DFT results

Calculations on the iridium nickel silicide IrNi3Si4 [Pm] with MACE-MPA-0 (machine-learned potential) (remark: without LO-TO splitting) yield a highest optical phonon frequency at Γ of 393 cm⁻¹.
Calculations on the gallium indium nitride GaInN2 [R-3m] with MACE-MPA-0 (machine-learned potential) (remark: without LO-TO splitting) yield a highest optical phonon frequency at Γ of 537 cm⁻¹.
With SevenNet-l3i5 (machine-learned potential), we obtain for the Mg-La compound Mg7La [P4/mmm] (-2% (001) biaxial strain) (remark: without LO-TO splitting) a highest optical phonon frequency at Γ of 202 cm⁻¹.
Calculations on the copper beryllium arsenide CuBe2As2 [P-3m1] with MACE-MPA-0 (machine-learned potential) (remark: without LO-TO splitting) yield a highest optical phonon frequency at Γ of 411 cm⁻¹.
With PET-OMat-S (machine-learned potential), we obtain for the indium gallium aluminum phosphide In2GaAl3P6 [Cm] (remark: without LO-TO splitting) a highest optical phonon frequency at Γ of 433 cm⁻¹.
Calculations on Sn3SeTe2 [P-3m1] (-0.75% biaxial strain in the (0001) plane) with PBE (remark: without LO-TO splitting) yield a highest optical phonon frequency at Γ of 138 cm⁻¹.
As measured, unstrained GaS (layered hexagonal, P63/mmc) has a highest zone-centre phonon of 359 cm⁻¹ (Raman spectroscopy). With PBE+D3(BJ), we obtain for β-GaS [P63/mmc] (+1.5% biaxial strain in the (0001) plane) (remark: without LO-TO splitting) a highest optical phonon frequency at Γ of 348 cm⁻¹.
With LDA, we obtain for AgAlSSe [R3m] (remark: without LO-TO splitting) a highest optical phonon frequency at Γ of 521 cm⁻¹.
With MACE-MPA-0 (machine-learned potential), we obtain for InCuSc2O4 [P-6m2] (remark: without LO-TO splitting) a highest optical phonon frequency at Γ of 697 cm⁻¹.
With PBEsol, we obtain for Al4PAs3 [Amm2] (remark: without LO-TO splitting) a highest optical phonon frequency at Γ of 400 cm⁻¹.
With MACE-MPA-0 (machine-learned potential), we obtain for LaSnAlTiO6 [F-43m] (remark: without LO-TO splitting) a highest optical phonon frequency at Γ of 769 cm⁻¹.
Experiment gives unstrained InGaP2 (alloy, F-43m) a highest zone-centre phonon of 372 cm⁻¹ (infrared transmission). Calculations on the indium gallium phosphide InGaP2 [P3m1] (+1.2% (0001) biaxial strain) with PET-MAD-S 1.6 (machine-learned potential) (remark: without LO-TO splitting) yield a highest optical phonon frequency at Γ of 348 cm⁻¹.
Experiment gives unstrained ZnO (P63mc) a highest zone-centre phonon of 551.7 cm⁻¹ (single crystal, 10 K, inelastic neutron scattering). With rigid-ion Morse (force field), we obtain for B1 zinc oxide (uniaxial [110] strain of +2%) (remark: without LO-TO splitting) a highest optical phonon frequency at Γ of 358 cm⁻¹.
Calculations on the La-Ag compound LaAg2 [P6/mmm] with rev-vdW-DF2 (remark: without LO-TO splitting) yield a highest optical phonon frequency at Γ of 145 cm⁻¹.
Calculations on the ruthenium chromium molybdenum nitride RuCr2MoN4 [Pmm2] with SevenNet-0 (machine-learned potential) (remark: without LO-TO splitting) yield a highest optical phonon frequency at Γ of 561 cm⁻¹.
With SevenNet-l3i5 (machine-learned potential), we obtain for the hafnium zirconium vanadium nitride HfZr2VN4 [Pmm2] (remark: without LO-TO splitting) a highest optical phonon frequency at Γ of 529 cm⁻¹.